DFT results

triclinic C3H5NS2 in P-1 was studied in rVV10, where its theoretical minimum direct band gap equals 2.667 eV.
Within r²SCAN+D3(BJ), Ga2TeSe in P-6m2 is found to have a harmonic mean of the directional hole effective masses of 0.213 m_0.
Experimentally, unstrained PtS (P42/mmc) has a volume of 18.36 Å³/atom (diffraction). Within LDA, tetragonal PtS (platinous sulfide) in P42/mmc ((001) biaxial strain, ε = +1.5%) is found to have a cell volume per atom of 18.3 Å³ per atom.
Within GGA-PBEsol, orthorhombic Mg2Pb3Se2Te3 in Immm is found to have a cell volume per atom of 28.6 Å³ per atom.
Au3NbS3Se in R3m (on the lattice of Ag3NbS3Se) was studied in GGA-PBEsol, where its theoretical minimum direct band gap equals 1.066 eV.
tetragonal ordered Ge0.5Sn0.5Ta2C2 in I-4 was studied in r²SCAN, where its formation energy from the elements equals 0.31 eV per atom.
Within MS1, cubic MnAl (manganese aluminum) in Pm-3m (+2.4% (001) biaxial strain, out-of-plane dimension fixed) is found to have a magnetic moment per atom of 1.50 Bohr magnetons per atom.
triclinic CH8N4O4S in P-1 (at 0.5 GPa) was studied in r²SCAN+D3(BJ) (remark: doubtful), where its CBM effective mass equals 5.56 m_0.